First-principles data

Compound & Symmetry & Case & Theory & Remark & Result & measured \\
\hline
MgNi$_{2}$Ta$_{2}$O$_{8}$ & C2/c & - & PBE+U & - & cell length a 19.21 Å; cell length b 5.945 Å; unit-cell edge length c 5.131 Å; β angle of the conventional unit cell 90.60 deg & - \\
MoSe2 & Pa-3 & at 1.5 GPa & rev-vdW-DF2 & - & cell length a 6.225 Å; density 6.990 g/cm3; ⟨d$_{NN}$⟩ 2.570 Å; average nearest-neighbor distance at the 3-coordinate Se site 2.570 Å & MoSe2 (hexagonal, P63/mmc) at ambient pressure: density 6.9806 g/cm³ (single crystal) \\
W$_{3}$MoSe$_{8}$ & Pmm2 & - & PBE+D3(BJ) & - & cell length a 3.280 Å; cell length b 12.77 Å; unit-cell edge length c 5.682 Å; density 8.922 g/cm3; ⟨d$_{NN}$⟩ 2.533 Å; min. Se–1NN distance 2.530 Å & - \\
NbWS$_{4}$ & Cm & +1.6% uniaxial strain along [001] & PBE+D3(BJ) & - & cell length a 11.91 Å; cell length b 3.220 Å; unit-cell edge length c 5.701 Å; density 6.237 g/cm3; ⟨d$_{NN}$⟩ 2.422 Å; min. W–1NN distance 2.416 Å & - \\
PbGe & I-4m2 & - & PBEsol & - & cell length a 5.635 Å; unit-cell edge length c 3.136 Å; density 9.333 g/cm3; ⟨d$_{NN}$⟩ 2.925 Å & - \\
alpha-TeO2 & P41212 & - & PBEsol & - & cell length a 4.821 Å; unit-cell edge length c 7.447 Å; density 6.125 g/cm3; maximum first-shell O–neighbour separation r$_{max}$ 2.132 Å & a = 4.81, c = 7.613 Å (paratellurite, tetragonal), density 6.018 g/cm³ (tetragonal, 298 K, X-ray density) \\
tetragonal GeO$_{2}$ & - & at 5 GPa & PBEsol & - & cell length a 4.387 Å; unit-cell edge length c 2.877 Å; density 6.275 g/cm3; ⟨d$_{NN}$⟩ 1.878 Å & GeO2 (rutile, P42/mnm) at ambient pressure: a = 4.403, c = 2.865 Å, density 6.2777 g/cm³ (298 K, X-ray density) \\
Ni$_{3}$Cu$_{3}$Sn$_{2}$ & R$\bar{3}$m & at 10 GPa & PBE & - & cell length a 4.165 Å; unit-cell edge length c 20.63 Å; density 9.708 g/cm3; ⟨d$_{NN}$⟩ 2.542 Å; min. Sn–1NN distance 2.536 Å; maximum first-shell Sn–neighbour separation r$_{max}$ 2.984 Å & - \\
LiAgTa2O6 & R3 & - & PBEsol & - & cell length a 5.344 Å; unit-cell edge length c 13.84 Å; density 8.334 g/cm3; ⟨d$_{NN}$⟩ 1.998 Å & - \\
ZrWC$_{2}$ & Pmm2 & - & r2SCAN & - & cell length a 2.870 Å; cell length b 3.071 Å; unit-cell edge length c 5.394 Å; density 10.45 g/cm3; ⟨d$_{NN}$⟩ 2.223 Å; min. Zr–1NN distance 2.334 Å & - \\
Ga$_{4}$PAs$_{3}$ & Cm & - & PBE & - & cell length a 13.33 Å; cell length b 4.024 Å; unit-cell edge length c 6.961 Å; density 4.829 g/cm3; ⟨d$_{NN}$⟩ 2.437 Å; β angle of the conventional unit cell 100.1 deg & - \\
Ba$_{2}$Hf$_{2}$Se$_{3}$Te$_{3}$ & P$\bar{6}$m2 & at 2 GPa & PBE & - & cell length a 7.417 Å; unit-cell edge length c 6.412 Å; density 6.803 g/cm3; ⟨d$_{NN}$⟩ 2.934 Å & - \\
Ga$_{2}$SeS & P$\bar{6}$m2 & - & PBE+D3(BJ) & - & cell length a 3.695 Å; unit-cell edge length c 15.64 Å; density 4.497 g/cm3; ⟨d$_{NN}$⟩ 2.417 Å; min. Se–1NN distance 2.459 Å; maximum first-shell Se–neighbour separation r$_{max}$ 2.459 Å & - \\
Cs$_{2}$ClBr & P4mm & -1% biaxial strain in the (001) plane & PBE & - & cell length a 4.250 Å; unit-cell edge length c 25.90 Å; density 4.058 g/cm3; ⟨d$_{NN}$⟩ 3.685 Å; min. Br–1NN distance 3.739 Å; maximum first-shell Br–neighbour separation r$_{max}$ 3.743 Å & - \\
HFeS$_{2}$ & Cmcm & at 12 GPa & PBEsol & doubtful & cell length a 3.198 Å; cell length b 14.36 Å; unit-cell edge length c 4.258 Å; density 4.111 g/cm3; ⟨d$_{NN}$⟩ 1.860 Å; min. H–1NN distance 1.574 Å & - \\
NaMnO$_{2}$ & P$\bar{1}$ & - & PBE & - & cell length a 2.852 Å; cell length b 3.264 Å; unit-cell edge length c 5.576 Å; density 4.054 g/cm3; ⟨d$_{NN}$⟩ 2.030 Å; min. O–1NN distance 1.917 Å & NaMnO2 (β, Pmmn): density 4.2 g/cm³ \\
cooperite (PtS) & - & +0.75% biaxial strain in the (001) plane & PBEsol & - & cell length a 3.501 Å; unit-cell edge length c 6.029 Å; density 10.21 g/cm3; ⟨d$_{NN}$⟩ 2.310 Å; min. Pt–1NN distance 2.310 Å; maximum first-shell Pt–neighbour separation r$_{max}$ 2.310 Å & unstrained PtS (cooperite, P42/mmc): a = 3.47, c = 6.1 Å; unstrained PtS (tetragonal, P42/mmc): density 10.25 g/cm³ (298 K) \\
PdNiSi$_{2}$ & Pmn2$_{1}$ & -2.4% uniaxial strain along [010] & PBEsol & - & cell length a 3.444 Å; cell length b 5.241 Å; unit-cell edge length c 5.826 Å; density 6.988 g/cm3; ⟨d$_{NN}$⟩ 2.330 Å; min. Si–1NN distance 2.322 Å & - \\
TaNbCN & P4/mmm & - & r2SCAN & - & cell length a 3.137 Å; unit-cell edge length c 4.448 Å; density 11.38 g/cm3; ⟨d$_{NN}$⟩ 2.218 Å; min. Nb–1NN distance 2.218 Å; maximum first-shell Nb–neighbour separation r$_{max}$ 2.224 Å & - \\
Sn$_{2}$GeTe$_{3}$ & P$\bar{3}$m1 & -2% biaxial strain in the (0001) plane & PBEsol & - & cell length a 4.235 Å; unit-cell edge length c 11.06 Å; density 6.698 g/cm3; ⟨d$_{NN}$⟩ 3.035 Å; min. Te–1NN distance 2.956 Å; maximum first-shell Te–neighbour separation r$_{max}$ 3.122 Å & - \\
In$_{2}$Al$_{2}$As$_{3}$P & Fmm2 & - & r2SCAN & - & cell length a 8.235 Å; cell length b 8.257 Å; unit-cell edge length c 11.68 Å; density 4.510 g/cm3; ⟨d$_{NN}$⟩ 2.466 Å & - \\
Ti$_{3}$NbB$_{4}$ & Pm & -2.4% biaxial strain in the (010) plane & PBE & - & cell length a 4.503 Å; cell length b 3.100 Å; unit-cell edge length c 5.991 Å; density 5.556 g/cm3; ⟨d$_{NN}$⟩ 2.084 Å; min. Nb–1NN distance 2.352 Å & - \\
SrPtZn & Ima2 & -0.8% biaxial strain in the (001) plane & PBE & - & cell length a 4.666 Å; cell length b 7.821 Å; unit-cell edge length c 7.398 Å; density 8.563 g/cm3; ⟨d$_{NN}$⟩ 2.750 Å; min. Zn–1NN distance 2.560 Å & - \\
LaRu$_{2}$P$_{2}$ & I4/mmm & +2.4% biaxial strain in the (110) plane & r2SCAN & - & cell length a 4.057 Å; unit-cell edge length c 11.21 Å; density 7.257 g/cm3; ⟨d$_{NN}$⟩ 2.517 Å; min. Ru–1NN distance 2.329 Å; maximum first-shell Ru–neighbour separation r$_{max}$ 2.329 Å & unstrained LaRu2P2 (ThCr2Si2-type tetragonal, I4/mmm): a = 4.025, c = 10.662 Å (powder X-ray diffraction) \\
tetragonal BaNi$_{2}$As$_{2}$ & I4/mmm & at 16 GPa & PBEsol & - & cell length a 4.063 Å; unit-cell edge length c 9.852 Å; density 8.261 g/cm3; ⟨d$_{NN}$⟩ 2.484 Å; min. Ba–1NN distance 3.180 Å; maximum first-shell Ba–neighbour separation r$_{max}$ 3.193 Å & BaNi2As2 (I4/mmm) at ambient pressure: a = 4.144, c = 11.656 Å (single crystal, 250 K, single-crystal X-ray diffraction) \\
ZrMoS$_{4}$ & P$\bar{6}$m2 & - & PBE+D3(BJ) & - & cell length a 3.336 Å; unit-cell edge length c 12.02 Å; density 4.521 g/cm3; ⟨d$_{NN}$⟩ 2.484 Å & - \\
SbTiNbO$_{6}$ & P$\bar{1}$ & - & r2SCAN & - & cell length a 4.848 Å; cell length b 5.511 Å; unit-cell edge length c 8.640 Å; density 5.376 g/cm3; ⟨d$_{NN}$⟩ 1.903 Å; min. Ti–1NN distance 1.792 Å & - \\
Zn$_{3}$InScO$_{6}$ & R3m & +1% uniaxial strain along [11-20] & r2SCAN & - & cell length a 3.384 Å; unit-cell edge length c 41.58 Å; density 5.418 g/cm3; ⟨d$_{NN}$⟩ 1.993 Å; min. Zn–1NN distance 1.937 Å; maximum first-shell Zn–neighbour separation r$_{max}$ 2.051 Å & - \\
Ba$_{3}$CdTa$_{2}$O$_{9}$ & P$\bar{3}$m1 & - & PBE & - & cell length a 5.941 Å; unit-cell edge length c 7.345 Å; density 7.621 g/cm3; ⟨d$_{NN}$⟩ 2.198 Å & a = 5.88, c = 7.21 Å (powder XRD) \\
HfCoNiSi2 & I-4m2 & -2.4% biaxial strain in the (001) plane & r2SCAN & - & cell length a 3.600 Å; unit-cell edge length c 9.892 Å; density 9.128 g/cm3; ⟨d$_{NN}$⟩ 2.344 Å; min. Si–1NN distance 2.232 Å; maximum first-shell Si–neighbour separation r$_{max}$ 2.307 Å & - \\
Al$_{2}$PSb & R$\bar{3}$m & - & PBEsol & - & cell length a 3.669 Å; unit-cell edge length c 19.85 Å; density 4.449 g/cm3; ⟨d$_{NN}$⟩ 2.611 Å & - \\
PdNi6Cu2Sn3 & P-3m1 & at 6 GPa & PBEsol & - & cell length a 4.148 Å; unit-cell edge length c 10.20 Å; density 10.29 g/cm3; ⟨d$_{NN}$⟩ 2.496 Å & - \\